Computed values

Calculations on AgMo(SO4)2 (C2/m) with r2SCAN+U yield a bulk modulus of 44 GPa.
Calculations on CrB-type VB (Cmcm, No. 63) with r2SCAN meta-GGA yield a bulk modulus of 288 GPa.
With r2SCAN meta-GGA, we obtain for the Hf-Pd-Zn compound HfPd2Zn (I4/mmm, No. 139) a bulk modulus of 169 GPa.
Calculations on barium indium oxide (BaInO3) (Pm-3m, No. 221) with r2SCAN meta-GGA yield a bulk modulus of 118 GPa.
With r2SCAN meta-GGA, we obtain for Zr3AlC (Pm-3m) a bulk modulus of 142 GPa.
Calculations on magnesium manganese nitride (MgMnN2) (R-3m, No. 166) with r2SCAN meta-GGA yield a bulk modulus of 218 GPa.
With r2SCAN meta-GGA, we obtain for KAlAs2O7 (P-1, No. 2) a bulk modulus of 58 GPa.
With r2SCAN+U+rVV10, we obtain for FeSn2(BO3)2 (C2/m, No. 12) a bulk modulus of 37 GPa.
Calculations on SrAg2Al10 (Fmmm) with r2SCAN meta-GGA yield a bulk modulus of 77 GPa.
Calculations on the Cr-Mn compound Cr3Mn (P4/mmm, No. 123) with r2SCAN meta-GGA yield a bulk modulus of 61 GPa.
With r2SCAN+U, we obtain for Co2Fe3Nb(PO4)6 (R3, No. 146) a bulk modulus of 139 GPa.
Calculations on C8H16N2O2 (P21/c, No. 14) with r2SCAN+rVV10 yield a bulk modulus of 12 GPa.
Calculations on Cr4Ni15Ga (P4/mmm) with r2SCAN meta-GGA yield a bulk modulus of 196 GPa.
Calculations on barium aluminum phosphide (Ba5Al5P) (P-6m2, No. 187) with r2SCAN meta-GGA yield a bulk modulus of 33 GPa.
With r2SCAN+U, we obtain for Co7(HPO4)4(PO4)2 (P-1, No. 2) a bulk modulus of 115 GPa.
With r2SCAN meta-GGA, we obtain for C14 NbCr2 a bulk modulus of 235 GPa. As measured, NbCr2 (Fd-3m) has a bulk modulus of 229.4 GPa (experiment quoted from Chu et al. 1995).
Calculations on BaSeO4 (I41/a, No. 88) with r2SCAN meta-GGA yield a bulk modulus of 66 GPa.
With r2SCAN meta-GGA, we obtain for Cu3Au3Ga (P63/m) a bulk modulus of 145 GPa.
With r2SCAN meta-GGA, we obtain for the Pd-In-Sn compound Pd2In2Sn (Pmmn, No. 59) a bulk modulus of 100 GPa.
With r2SCAN meta-GGA, we obtain for Ti4C2BiSb (P-6m2, No. 187) a bulk modulus of 133 GPa.
With r2SCAN meta-GGA, we obtain for V6FeRu (Cmmm) a bulk modulus of 173 GPa.
Calculations on zirconium selenide (Zr3Se) (P42/n, No. 86) with r2SCAN meta-GGA yield a bulk modulus of 121 GPa.
With r2SCAN meta-GGA, we obtain for Pd8Ge (I4/mmm) a bulk modulus of 183 GPa.
Calculations on NaCl-type TbSe with r2SCAN meta-GGA yield a bulk modulus of 88 GPa.